Task: estimate the r²SCAN result for La2Ti4O11 (R-3c).
Answer: atomic volume 11.3 Å3/atom

Q: What does r²SCAN give for Mg2Nb3AlB12 (P6/mmm)?
A: The atomic volume is 9.2 Å3/atom.

Task: estimate the r²SCAN result for Li2Pd4As (P4/mmm).
Answer: atomic volume 14.4 Å3/atom

Task: estimate the r²SCAN result for Be3Al2Th3O12 (Ia-3d).
Answer: atomic volume 10.8 Å3/atom

Task: estimate the r2SCAN+D4 result for 2H-TaTe2.
Answer: atomic volume 28.1 Å3/atom
In the lab, TaTe2 (C2/m) shows a volume of 26.32 Å³/atom (diffraction).

Q: What does r²SCAN give for Zr6TaN8 (Fm-3m)?
A: The atomic volume is 12.5 Å3/atom.

Task: estimate the r2SCAN+U result for Cs4MnO4 (I-4).
Answer: atomic volume 25.2 Å3/atom

Q: What does r²SCAN give for Ni7Zn (Fm-3m)?
A: The atomic volume is 10.7 Å3/atom.

Q: What does r2SCAN+U give for Cu2Pd3O8 (P-1)?
A: The atomic volume is 12.2 Å3/atom.

Task: estimate the r²SCAN result for AgGaTe2 (I-42d).
Answer: atomic volume 30.7 Å3/atom
As measured, it has a volume of 29.51 Å³/atom (diffraction).

Task: estimate the HSE06 result for GaHfNbO6 (Pna21).
Answer: atomic volume 11.0 Å3/atom

Task: estimate the r2SCAN+rVV10 result for CaSO4 (P21/c).
Answer: atomic volume 13.2 Å3/atom
As measured, CaSO4 (Cmcm) has a volume of 12.73 Å³/atom (diffraction).

Task: estimate the r²SCAN result for BiTeF (P4/nmm).
Answer: atomic volume 22.5 Å3/atom

Q: What does HSE06 give for TaNS (R-3m)?
A: The atomic volume is 17.2 Å3/atom.

Task: estimate the r2SCAN+rVV10 result for MgCdHf2N4 (R3m).
Answer: atomic volume 12.6 Å3/atom

Q: What does r2SCAN+rVV10 give for Be2(BO3)(OH)·H2O (P1)?
A: The atomic volume is 8.1 Å3/atom.